First-principles data

Within HSE06, SrCaB₄C₄ (P4/mcc, no. 124) is found to have a calculated bandgap energy of 0.95 eV.

wolframite-type NiMoO₄ (ε_biax = -2% in the (001) plane) was studied in PBEsol+DMFT, where its calculated bandgap energy equals 2.56 eV. When unstrained NiMoO4 (P2/c) is measured, the band gap is 1.7 eV (polycrystal, 295 K, optical reflectance edge).

Within AM05, Mo₃Co₂NiSi₃ (P3m1, no. 156) (uniaxially strained by +1% along [11̄00]) is found to have a calculated bandgap energy of 0.00 eV.

Within HSE06, cubic perovskite CsMgF₃ is found to have a calculated bandgap energy of 9.01 eV.

Ta₂Te₃ (C2/m, no. 12) was studied in rev-vdW-DF2, where its calculated bandgap energy equals 0.00 eV.

Within HSE12, IrCo₆Ni₅ (Cmmm, no. 65) is found to have a calculated bandgap energy of 0.00 eV.

Ni2GeSi (P21/m) (-2% biaxial strain in the (001) plane) was studied in LAK, where its calculated bandgap energy equals 0.00 eV.

Mn₂FeGe₃ (Cmmm, no. 65) was studied in PBEsol+DMFT, where its calculated bandgap energy equals 0.00 eV.

Within AM05, Cr₂AgS₄ (Fd3̄m, no. 227) (tetrahedral spin order) is found to have a calculated bandgap energy of 0.00 eV.

Within PBEsol, Li₂MgSnSe₄ (I4̄, no. 82) is found to have a calculated bandgap energy of 1.78 eV. In the lab, Li2MgSnSe4 (orthorhombic diamond-like, Pmn21) shows a band gap of 2.62 eV (powder, 300 K, UV-vis-NIR diffuse reflectance).

Within HSE06+D3(BJ), C₂₈H₁₄Cl₂N₄ (P1̄, no. 2) (ε_biax = +2.25% in the (001) plane) (remark: doubtful: the k-mesh, or the interpolation on it, may be too coarse) is found to have a calculated bandgap energy of 0.19 eV.

AgAlSe₂ (Cm, no. 8) was studied in HSE06, where its calculated bandgap energy equals 0.00 eV. Experiment gives AgAlSe2 (I-42d) a band gap of 2.55 eV.